Simulation summary

Task: estimate the r²SCAN+SOC result for TaPt₆Al in P4/mmm.
Answer: volume 15.2 Å³/atom

Q: What does rev-vdW-DF2 give for ZnHgSeTe in P3m1 (-1.5% biaxial strain in the (001) plane)?
A: The volume is 29.4 Å³/atom.

Q: What does PET-OMAD-S (machine-learned potential) give for CuGaTeSe in Cc?
A: The volume is 24.1 Å³/atom.

Q: What does LAK give for MgPb2SSe2 in P-3m1?
A: The volume is 26.8 Å³/atom.

Task: estimate the PBEsol result for Mg4ZnS5 in R3m.
Answer: volume 21.9 Å³/atom

Task: estimate the LDA result for chalcopyrite CGSe.
Answer: volume 20.8 Å³/atom
In experiments on it, the volume is 21.76 Å³/atom (293 K, diffraction).

Q: What does PBEsol give for ZnYAl₄ in Immm?
A: The volume is 18.4 Å³/atom.

Task: estimate the r²SCAN result for wurtzite ZnO in P63mc (-1% uniaxial strain along [11-20]).
Answer: volume 11.8 Å³/atom
Measurements on unstrained ZnO (P63mc) find a volume of 11.90 Å³/atom (298 K, diffraction).

Task: estimate the PBEsol+D3(BJ) result for C₅N₄ in R3c (under 2 GPa pressure).
Answer: volume 11.8 Å³/atom

Q: What does r²SCAN give for Sc₃RuAg₂ in P4/mmm (-1% uniaxial strain parallel to [001])?
A: The volume is 18.6 Å³/atom.

Task: estimate the MS1 result for KIBr₂ in R3̄m.
Answer: volume 38.9 Å³/atom

Task: estimate the mBEEF result for KAlSeTe in I2₁2₁2₁ (+1.2% uniaxial strain parallel to [010]).
Answer: volume 33.4 Å³/atom

Q: What does SOGGA give for cadmium(II) selenide (CdSe) in P3₁21?
A: The volume is 23.7 Å³/atom.
Measurements on CdSe (P63mc) find a volume of 28.05 Å³/atom (diffraction).

Q: What does PBEsol+D3(BJ) give for Ga₄SeS₃ in Cm?
A: The volume is 21.0 Å³/atom.

Q: What does rVV10 give for sodium metaborate (NaBO₂) in C2/c?
A: The volume is 10.8 Å³/atom.
As measured, NaBO2 (R-3c) has a volume of 11.08 Å³/atom (diffraction).

Task: estimate the PBEsol result for zinc indium selenide (ZnIn₂Se₄) in P4̄2m (+1% biaxial strain parallel to (001)).
Answer: volume 26.7 Å³/atom
When unstrained ZnIn2Se4 (I-4) is measured, the volume is 26.60 Å³/atom (diffraction).

Task: estimate the HSE06 result for Ru2Ge3 in P-4c2 (+1.5% biaxial strain in the (001) plane).
Answer: volume 15.3 Å³/atom
Experimentally, unstrained Ru2Ge3 (P-4c2) has a volume of 14.76 Å³/atom (diffraction).

Q: What does PBEsol give for La₄Ga₂Al₄SnGe in Imm2?
A: The volume is 24.0 Å³/atom.

Task: estimate the r²SCAN result for MgScCuPt in P4mm.
Answer: volume 16.6 Å³/atom

Q: What does r²SCAN give for Ti₂AlN MAX phase (+0.5% biaxial strain parallel to (0001))?
A: The volume is 13.2 Å³/atom.

Q: What does PBEsol give for Cu₃AsTe₄ in I4̄2m (-2% uniaxial strain parallel to [100])?
A: The volume is 25.7 Å³/atom.

Q: What does r²SCAN+SOC give for rutile-type ruthenia (-2.25% biaxial strain parallel to (001))?
A: The volume is 10.1 Å³/atom.
When unstrained RuO2 (P42/mnm) is measured, the volume is 10.45 Å³/atom (diffraction).

Q: What does r²SCAN+SOC give for NbPt₂ in Immm?
A: The volume is 15.8 Å³/atom.
In experiments on it, the volume is 15.60 Å³/atom (diffraction).

Q: What does OFR2 give for TaNb₃Co₄Ge₄ in P4̄3m?
A: The volume is 15.0 Å³/atom.

Task: estimate the LDA result for Li4CuNI2 in Immm.
Answer: volume 18.7 Å³/atom

Q: What does OFR2 give for Rb₂AgRhF₆ in Fm3̄m?
A: The volume is 16.0 Å³/atom.

Task: estimate the PBEsol result for In3AlAs3P in R3m.
Answer: volume 26.1 Å³/atom

Task: estimate the r²SCAN result for SnGe₅ in Imm2 (+4.5% biaxial strain parallel to (010)).
Answer: volume 26.6 Å³/atom

Q: What does PBEsol give for CsClF in I4/mmm?
A: The volume is 27.7 Å³/atom.

Task: estimate the HSE06 result for KN3 in R-3m.
Answer: volume 20.9 Å³/atom
In experiments on KN3 (I4/mcm), the volume is 16.62 Å³/atom (diffraction).

Q: What does PBEsol give for Sn₂GeSi₉ in P3m1?
A: The volume is 22.3 Å³/atom.

Q: What does TPSS give for Ti₄WRu in P4/mmm?
A: The volume is 15.6 Å³/atom.